First-principles data

Formula & Space group & System & Functional & Remark & Result & experiment \\
\hline
HfZrSc2Ga4Sb4 & I4mm & - & r2SCAN & - & density 7.136 g/cm³; mean distance to the nearest neighbour 2.865 Å; lattice constant a 5.680 Å; lattice constant c 16.23 Å; mean distance from Sc to its 9 nearest neighbours 2.989 Å; mean distance from Zr to its 9 nearest neighbours 2.962 Å & - \\
RhAgCu2 & Pmm2 & - & PBEsol & - & lowest optical phonon at the zone centre (negative if imaginary) 81.75 cm⁻¹; electron-phonon coupling constant λ 0.271; electrons' mean free path at 300 K 8.512 nm & - \\
AlB3P2Sb2 & Cmm2 & - & PET-MAD-S 1.6 (machine-learned potential) & without LO-TO splitting & top optical phonon 644 cm⁻¹ & - \\
2H-ScCuO2 & - & -1% strain applied along the [0001] axis & r2SCAN & - & calculated band gap 2.58 eV & unstrained ScCuO2 (phase not stated): optical gap = 3.3 eV \\
AlNbO4 & Cmmm & - & HSE06 & - & lattice constant a 6.356 Å; lattice constant b 6.489 Å; lattice constant c 2.977 Å; density 4.974 g/cm³; mean distance to the nearest neighbour 1.938 Å; shortest distance from Al to its first shell of neighbours 1.926 Å & - \\
Cs3AgO2 & Ibam & - & MACE-MPA-0 (machine-learned potential) & without LO-TO splitting & top optical phonon 432 cm⁻¹ & - \\
orthorhombic LaGaO3 & Pnma & +1.5% equibiaxial strain in (001), other strain components zero & optB88-vdW & - & calculated band gap 3.32 eV & unstrained LaGaO3 (orthorhombic perovskite, Pnma): band gap = 4.4 eV \\
TaMoN2 & P321 & - & HSEsol+SOC & - & calculated band gap 0.00 eV & - \\
baddeleyite-type TiO2 & - & +3% equibiaxial strain in (001), other strain components zero & PBEsol & without LO-TO splitting & top optical phonon 741 cm⁻¹ & unstrained TiO2 (P42/mnm): highest zone-centre phonon = 828 cm⁻¹ (300 K, polarised Raman) \\
Pd5Ge & C2/m & - & r2SCAN & - & lowest optical phonon at the zone centre (negative if imaginary) 66.81 cm⁻¹ & - \\
Be3Zn2Se5 & R3m & - & MACE-MPA-0+D3(BJ) (machine-learned potential) & - & elastic constant C44 29.17 GPa; Poisson's ratio (Hill average) 0.306; longitudinal speed of sound in a polycrystal 5.066 km/s; transverse speed of sound in a polycrystal 2.680 km/s; elastic Debye temperature 332.7 K & - \\
N & C2221 & under 1 GPa pressure & optB88-vdW & - & lowest optical phonon at the zone centre (negative if imaginary) 59.81 cm⁻¹ & - \\